formula	symmetry	system	lab value	theory	remark	result
CsAgAu2Se2	C2/m	neutral Cs vacancy, 36-atom cell	-	MS-PBEl	-	calculated width of the largest electronic gap close to EF 1.827 eV; calculated energy of the lowest unoccupied state relative to the highest occupied state 0.000 eV
scheelite-type CaMoO4	#88	Sr replacing Ca (SrCa), 25% Sr-doped	undoped CaMoO4 (I41/a): band gap = 3.87 eV (powder, optical band gap)	SCAN	-	calculated width of the largest electronic gap close to EF 4.019 eV; calculated energy of the lowest unoccupied state relative to the highest occupied state 4.019 eV
BaSr3S4	#123	neutral Sr vacancy (VSr) (site 1 of 2), 32-atom supercell	-	HSE06	-	calculated width of the largest electronic gap close to EF 3.004 eV; calculated energy of the lowest unoccupied state relative to the highest occupied state 0.000 eV; total spin magnetic moment of the cell 2 Bohr magnetons; largest on-site spin moment 0.283 Bohr magnetons
Cs2CaCd2O4	#12	Se replacing O (SeO) (6-fold site), substituted fraction x = 1/12	-	MS1	-	calculated width of the largest electronic gap close to EF 1.816 eV; calculated energy of the lowest unoccupied state relative to the highest occupied state 1.816 eV
Mg2ScSbO6	#146	neutral Mg vacancy (VMg) (site 2 of 2), 40-atom supercell	-	GW (G0W0@r²SCAN)	-	calculated width of the largest electronic gap close to EF 4.479 eV
Cd2SnO4	Pbam	-	-	mTASK	-	calculated width of the largest electronic gap close to EF 1.984 eV; calculated energy of the lowest unoccupied state relative to the highest occupied state 1.984 eV
WAlO4	#12	Zn replacing Al (ZnAl), substituted fraction x = 1/8	-	AM05	-	calculated width of the largest electronic gap close to EF 0.649 eV; calculated energy of the lowest unoccupied state relative to the highest occupied state 0.000 eV
Be2Si2P3As	#5	-	-	r²SCAN+D3(BJ)	-	calculated width of the largest electronic gap close to EF 1.246 eV; calculated energy of the lowest unoccupied state relative to the highest occupied state 1.246 eV
TiSn2S6	-	Nb replacing Ti (NbTi) in a sheet, substituted fraction x = 1/4	-	r2SCAN	-	calculated width of the largest electronic gap close to EF 0.710 eV; calculated energy of the lowest unoccupied state relative to the highest occupied state 0.000 eV
Cs2Ca2PAs	#99	Ag replacing Ca (AgCa), substituted fraction x = 1/8	-	r2SCAN	-	calculated width of the largest electronic gap close to EF 1.314 eV; calculated energy of the lowest unoccupied state relative to the highest occupied state 0.159 eV
NbOBr3	#113	Cl replacing Br (ClBr) (1-fold site), substituted fraction x = 1/24	-	M06-HF	-	calculated width of the largest electronic gap close to EF 8.906 eV; calculated energy of the lowest unoccupied state relative to the highest occupied state 8.906 eV
HgZn3Se4	#156	-	-	r²SCANh	-	calculated width of the largest electronic gap close to EF 1.271 eV; calculated energy of the lowest unoccupied state relative to the highest occupied state 1.271 eV
Pb3SSeTe	#11	I replacing Se (ISe), substituted fraction x = 1/4	-	HSE06	-	calculated width of the largest electronic gap close to EF 1.078 eV; calculated energy of the lowest unoccupied state relative to the highest occupied state 0.000 eV
monoclinic wolframite-type CuWO4	#13	Y replacing W (YW), substituted fraction x = 1/4	undoped CuWO4 (P-1): band gap = 2.25 eV	r²SCAN+rVV10	not the ground state; doubtful: the moment doesn't fit the electron count, so bands are partly filled on this k-mesh	calculated width of the largest electronic gap close to EF 1.180 eV; calculated energy of the lowest unoccupied state relative to the highest occupied state 0.000 eV
CdZn4O5	#82	N replacing O (NO) (next to 1 Cd and 3 Zn), substituted fraction x = 1/15	-	DD-RSH-CAM	-	calculated width of the largest electronic gap close to EF 2.704 eV; calculated energy of the lowest unoccupied state relative to the highest occupied state 2.704 eV; total spin magnetic moment of the cell 1 Bohr magnetons; largest on-site spin moment 0.665 Bohr magnetons
Ta2O5	#59	Al replacing Ta (AlTa), 6.25% Al-doped	undoped Ta2O5 (phase not stated): band gap = 4.0 eV (approximate)	HSE06	doubtful: the moment doesn't fit the electron count, so bands are partly filled on this k-mesh	calculated width of the largest electronic gap close to EF 2.065 eV; calculated energy of the lowest unoccupied state relative to the highest occupied state 0.000 eV; total spin magnetic moment of the cell 1.5 Bohr magnetons; largest on-site spin moment 0.920 Bohr magnetons
HfSe3	#11	Rh replacing Se (RhSe) (site 1 of 3), substituted fraction x = 1/24	undoped HfSe3 (ZrSe3 type, P21/m): optical gap = 1.02 eV (diffuse reflectance spectroscopy)	HSE06+D3(BJ)	-	calculated width of the largest electronic gap close to EF 0.473 eV; calculated energy of the lowest unoccupied state relative to the highest occupied state 0.000 eV
CsAgO	#139	neutral O self-interstitial (O_i), 36-atom supercell	-	HSE06	doubtful	calculated width of the largest electronic gap close to EF 1.495 eV
RbLuO2	#194	neutral Li interstitial (Li_i), 32-atom supercell	-	v2-sregTM	-	calculated width of the largest electronic gap close to EF 3.352 eV; calculated energy of the lowest unoccupied state relative to the highest occupied state 0.000 eV
Na2NiO2	#36	neutral Ni vacancy (VNi), 30-atom supercell	-	HSEsol	doubtful	calculated width of the largest electronic gap close to EF 1.164 eV
In6Al2P7Sb	R3m	-	-	LC-ωPBE	-	calculated width of the largest electronic gap close to EF 4.594 eV; calculated energy of the lowest unoccupied state relative to the highest occupied state 4.594 eV
CaO	-	-	band gap = 7.0 eV (NaCl type, approximate value)	r²SCAN+D3(BJ)-ATM	-	calculated width of the largest electronic gap close to EF 4.197 eV; calculated energy of the lowest unoccupied state relative to the highest occupied state 4.197 eV
Cs2KCrBr6	#225	neutral Br vacancy (VBr), 30-atom supercell	-	HSE06	doubtful	calculated width of the largest electronic gap close to EF 1.349 eV
Mg3N2	Ia-3	Ge substituting for N (site 2 of 2), 1 in 16	undoped Mg3N2 (Ia-3): band gap = 2.8 eV	LDA	-	calculated width of the largest electronic gap close to EF 0.644 eV; calculated energy of the lowest unoccupied state relative to the highest occupied state 0.022 eV